{"formula": "Hf2Nb2O9", "sg": "Ima2", "xc": "HSE06 with spin-orbit coupling", "theoretical band gap [eV]": 3.4}
{"formula": "CrHN2Th", "sg": "P42/mnm", "xc": "r²SCAN+rVV10", "theoretical band gap [eV]": 0.0}
{"formula": "K2P2Pd", "sg": "Cmcm", "xc": "HSE06", "theoretical band gap [eV]": 1.9}
{"formula": "Be2FeO3", "sg": "Cm", "xc": "HSE06", "theoretical band gap [eV]": 3.6}
{"formula": "Co4SiSnTi2", "sg": "R-3m", "xc": "r²SCAN", "theoretical band gap [eV]": 0.0}
{"formula": "HgTe4TiTl2", "sg": "I-42m", "xc": "r²SCAN+rVV10", "theoretical band gap [eV]": 1.1}
{"formula": "CdK2N12", "sg": "C2", "xc": "r²SCAN", "theoretical band gap [eV]": 3.7}
{"formula": "TlInS2", "sg": "C2/c", "xc": "r²SCAN", "theoretical band gap [eV]": 1.8, "experiment": "band gap = 2.23 eV (monoclinic layered, 300 K, optical measurements)"}
{"formula": "PtTi2", "sg": "I4/mcm", "xc": "r²SCAN", "theoretical band gap [eV]": 0.0}
{"formula": "Na4SnS4", "sg": "P-421c", "xc": "r²SCAN", "theoretical band gap [eV]": 2.6, "experiment": "Na4SnS4 (tetragonal, second modification): band gap = 3.25 eV"}
{"formula": "CrMnRbSe2", "sg": "I-4m2", "xc": "HSE06", "theoretical band gap [eV]": 1.0}
{"formula": "Br6K2NaSc", "sg": "Fm-3m", "xc": "HSE06", "theoretical band gap [eV]": 4.5}
{"formula": "BaC2F2O4", "sg": "Ccce", "xc": "HSE06", "theoretical band gap [eV]": 7.6}
{"formula": "H5ScZr2", "sg": "P3m1", "xc": "HSE06", "theoretical band gap [eV]": 0.0}
{"formula": "BiCs2F6Li", "sg": "Fm-3m", "xc": "HSE06", "theoretical band gap [eV]": 6.2}
{"formula": "Nb5Se4", "sg": "I4/m", "xc": "r²SCAN", "theoretical band gap [eV]": 0.0, "experiment": "band gap = 0 eV (a metal, no gap)"}
{"formula": "AgCd2InSe4", "sg": "I-42m", "xc": "HSE06", "theoretical band gap [eV]": 1.2}
{"formula": "AcKTe2", "sg": "R-3m", "xc": "HSE06", "theoretical band gap [eV]": 2.5}
{"formula": "Sr2InRuO6", "sg": "P42/n", "xc": "HSE06", "theoretical band gap [eV]": 2.6}
{"formula": "monoclinic nickel diphosphide", "xc": "PBE", "theoretical band gap [eV]": 0.3, "experiment": "band gap = 0.5 eV (monoclinic, polycrystal, thermal gap, extrapolated to 0 K, resistivity versus temperature)"}
{"formula": "CaF6RbY", "sg": "P-6", "xc": "HSE06", "theoretical band gap [eV]": 9.4}
{"formula": "As2HgO6", "sg": "P-31m", "xc": "HSE06 with spin-orbit coupling", "theoretical band gap [eV]": 2.6}
{"formula": "Ra2CuAlS4", "sg": "Fddd", "xc": "HSE06", "theoretical band gap [eV]": 3.3}
{"formula": "Eu2NO3P", "sg": "P-1", "xc": "r²SCAN+rVV10", "theoretical band gap [eV]": 0.6}
{"formula": "tetragonal zircon BVO", "xc": "HSE06", "theoretical band gap [eV]": 3.7}
{"formula": "AgBr3Cs", "sg": "Cmc21", "xc": "r²SCAN", "theoretical band gap [eV]": 0.0}
{"formula": "AuLaO2", "sg": "R-3m", "xc": "HSE06", "theoretical band gap [eV]": 3.7}
{"formula": "CdHeO6V2", "sg": "C2/m", "xc": "r²SCAN+rVV10", "theoretical band gap [eV]": 2.9}
{"formula": "AgAuCl6Cs2", "sg": "Fm-3m", "xc": "HSE06", "theoretical band gap [eV]": 0.0}
{"formula": "O5TeW", "sg": "P-1", "xc": "HSE06", "theoretical band gap [eV]": 4.3}
{"formula": "RbTl4Br5", "sg": "Immm", "xc": "HSE06", "theoretical band gap [eV]": 3.2}
{"formula": "LiRhS2", "sg": "R-3m", "xc": "r²SCAN", "theoretical band gap [eV]": 1.1}